formula & space group & case & method & remark & result & experimental value \\
\hline
SnSe, doped with 10^19.6 cm⁻³ Na, grown at 500 °C with anion share 1 & - & - & HSE (33% exact exchange) defect energies in mass action & - & log10 of the holes per cm³ 19.61; log10 of the solubility per cm³ 19.61; supersaturation -0.00321 eV & - \\
tetragonal TbTc2Si2(116) surface & I4/mmm & - & DFT (r2SCAN) & - & surface energy 1.83 J/m2 & - \\
trigonal CoCl2 (cobalt chloride) & P-3m1 & - & r2SCAN+rVV10 & - & density 3.52 g/cm³; energy above competing phases -230 meV/atom; cohesive energy 3.61 eV/atom & CoCl2 (R-3m): cohesive energy = 3.47 eV per atom; CoCl2 (hexagonal, R-3m): density = 3.356 g/cm³ (298 K) \\
monoclinic Pd3Bi2Se2 & C2/m & - & DFT (r2SCAN) & - & net magnetic moment 0.00 μB/atom & - \\
NH-bridged Si dimer with H on the left atom and Cl on the right at a strain of +1% & - & - & DFT-PBE & - & strain and crowding energy 0.09 eV per dimer; ionisation energy 4.58 eV & - \\
monoclinic NaLiCO3 (lithium sodium carbonate) & C2/m & - & hybrid DFT (HSE06) & - & calculated least direct gap 6.83 eV & - \\
Au(100)|NiO|NiO|MgO at +0.6% strain & - & - & VASP (PBE+U) & - & work function 3.33 eV; ordering energy 48.0 meV; work of separation 0.389 J/m² & - \\
diamond (C), doped with 10^18 cm⁻³ B, grown at 1700 °C with 10^−1 bar of hydrogen, annealed at 700 °C & - & - & our DFT code (r2SCAN) & hydrogen from H2 or its compound with the anion, whichever gives it the lower chemical potential & log10 of the holes per cm³ 16.81; log10 of the solubility per cm³ 20.28; supersaturation -1.81 eV & - \\
tetragonal TbSc2Ni3Sb3 & I-4m2 & - & DFT-PBEsol & - & formation energy -0.94 eV/atom & - \\
monoclinic Ta2N3F & C2/m & - & DFT (r2SCAN) & - & mean surface energy of the equilibrium shape 0.64 J/m²; share of the equilibrium shape on its main form of face 56 %; flatness of the equilibrium shape 2.16; elongation of the equilibrium shape 1.37; sphericity of the equilibrium shape 0.75; formation energy of a 5 nm particle -1.598 eV per atom & - \\
triethyltin dimethylamide at a temperature of 300 °C & - & - & B3LYP-D3(BJ) & - & saddle energy on oxide -0.62 eV; reaction energy on oxide -0.79 eV & - \\
trigonal PtTh2N2 & P-3m1 & - & DFT (r2SCAN) & - & calculated band gap 0.63 eV & - \\
tetragonal CsKMg2F6 & P4/mmm & - & DFT (r2SCAN) & - & volume 13.6 Å³/atom & - \\
GeO2 grown at 1300 °C (anion share 1) with Ga at a doping level of 10^16 cm⁻³ & - & - & VASP (PBEsol with hybrid band edges) & - & acceptor level 0.178 eV & - \\
ZnTe, doped with 10^20 cm⁻³ Li, grown at 1000 °C with anion share 0.98 & - & - & HSE (33% exact exchange) defect and phase energies in mass action & - & log10 of the solubility per cm³ 20.47; supersaturation -0.0872 eV & - \\
AuCu3-type UGe3 & Pm-3m & - & DFT (r2SCAN) & - & largest atomic moment 1.79 μB; magnetisation 0.00 T; size of the spin polarisation at Fermi level 0.0 %; lead of parallel spins over the best other order -91 meV per magnetic atom & - \\
monoclinic W3ReSiAs5 & Cm & - & DFT (r2SCAN) & - & calculated band gap 0.00 eV & - \\
tetragonal Tl2Cu3AlSe4 & P4_2/mcm & - & r2SCAN+rVV10 & - & volume 21.5 Å³/atom & - \\
monoclinic Sr2ZnF6 & P2_1/c & - & DFT-PBEsol & - & formation energy -3.38 eV/atom & - \\
hexagonal SrCuSb & P6_3/mmc & - & r2SCAN+rVV10 & - & formation energy -0.83 eV/atom & - \\
Sc2S3 & R-3c & - & DFT (r2SCAN) & - & density 2.92 g/cm³; energy above competing phases 37 meV/atom; cohesive energy 5.54 eV/atom & Sc2S3 (Fddd): density = 2.91 g/cm³, cohesive energy = 5.71 eV per atom (heats of formation) \\
PbZrSi2O8 & P2/c & - & r2SCAN+rVV10 & - & formation energy -2.71 eV/atom & - \\
trigonal Rh2Cu & P-3m1 & - & DFT-PBEsol & - & density 11.54 g/cm³; states at Fermi level 1.08 per eV per atom & - \\
rhombohedral LaSCl (lanthanum sulfide chloride) & R-3m & (0001) facet & r2SCAN+rVV10 & - & ionization energy 6.38 eV & - \\
CuPN2 & R-3m & - & DFT (r2SCAN) & - & volume 8.9 Å³/atom & - \\
cubic CeN (cerium nitride) & Fm-3m & - & DFT (r2SCAN) & - & volume 16.4 Å³/atom & volume = 15.73 Å³/atom (diffraction) \\
orthorhombic LaLuTe3 & Fddd & - & r2SCAN+rVV10 & - & calculated band gap 0.88 eV & - \\
Cs2LiRhI6 & P-3m1 & - & r2SCAN+rVV10 & - & volume 37.7 Å³/atom & - \\
rhombohedral ScBe3AlC3 & R3m & - & DFT (r2SCAN) & - & net magnetic moment 0.00 μB/atom & - \\
wurtzite boron phosphide & P6_3mc & - & r2SCAN+rVV10 & - & formation energy -0.48 eV/atom & BP (cubic, F-43m): formation enthalpy = -115.5 kJ/mol (298 K) \\
annealed (680 °C, 825 s) Ge stack of 100 nm with P at 1×10²⁰ per cm³ atop a substrate with Ga at 1×10¹⁷ per cm³ & - & - & VASP (PBE) & - & active dopant at the surface 6.61 10¹⁹ cm⁻³ & - \\
AgNiNb2Se6 & R3m & neutral Se vacancy & r2SCAN+rVV10 & - & change of the net moment by a vacancy 0.00 μB & - \\